Computed values

formula; space group; case; measured; method; remark; result
tetragonal Ag₂CoSnS₄; I4̄, tetragonal; -; -; HSE; -; formation energy per atom -0.51 eV per atom
rhombohedral ordered Sb₂Se₁.₅Te₁.₅; R3̄m, rhombohedral; -; Sb2Se1.5Te1.5 (alloy): optical gap 0.09 eV (optical properties); r2SCANh; -; calculated electronic band gap 0.31 eV
cubic Pb₃ZnTe₄; P4̄3m, cubic; -; -; HSEsol; -; "calculated lowest direct band-gap energy E_dir 1.244 eV; median photon energy hν for optical transitions 3.741 eV"
zinc-blende AlN; -; under 3 GPa; AlN (zincblende, F-43m) at ambient pressure: band gap 5.34 eV; GGA-PBEsol; -; calculated electronic band gap 3.18 eV
rhombohedral Ta₂Cr₃Fe; R3̄m, rhombohedral; -; -; optPBE-vdW; -; magnetization M 0.18 Bohr magnetons per atom
Au2TiF6; P-31m; -; -; r²SCAN; -; formation energy per atom -2.21 eV per atom
triclinic Pb₂Cd₂SnSe₅; P1̄, triclinic; 60% unlike-species pairs, P1̄ ordering; -; HSE12s; -; calculated electronic band gap 0.52 eV
rhombohedral Ti₂Cr₂C₃; R3̄m, rhombohedral; -; -; r²SCAN; doubtful: a missing or small moment may come from starting with too little spin, or none; "theoretical density 5.471 g/cm^3; mean nearest-neighbour (NN) spacing 2.044 Å; cell length a 2.957 Å; cell parameter along the c axis 28.34 Å; mean Cr-site bond distance (CN = 6) 2.060 Å"
1T-TaS2; P-3m1; -2% uniaxial strain along [11-20]; unstrained TaS2 (Fmm2): volume 35.06 Å³/atom (diffraction); r2SCAN+D3(BJ); -; average volume per atom 19.1 Å^3/atom
orthorhombic Gd₂Ni₈PbGe; Immm, orthorhombic; -; -; SOGGA; -; magnetization M 1.19 Bohr magnetons per atom
YZrPt2; P4/mmm; -; -; MS2; doubtful: it includes the strain energy of another functional's geometry; formation energy per atom -1.03 eV per atom
FeAg3C6N6; P-31m; -; -; GGA-PBEsol; -; formation energy per atom 0.44 eV per atom
Ag2ZnAlTe4; Ama2; -; -; PET-OMat-S (machine-learned potential); -; average volume per atom 31.1 Å^3/atom
triclinic C₄H₄Cl₂; P1̄, triclinic; -; -; rVV10; -; formation energy per atom -0.12 eV per atom
rhombohedral Fe₃AlN₄; R3m, rhombohedral; biaxially strained by +2.4% in the (0001) plane; -; MACE-MPA-0 (machine-learned potential); -; "E(ε) − E(0) 10.38 meV/atom; avg. in-plane stress (+ = tension) 6.502 GPa"
GaSBr; Amm2; -; -; r2SCAN+D3(BJ); -; average volume per atom 28.3 Å^3/atom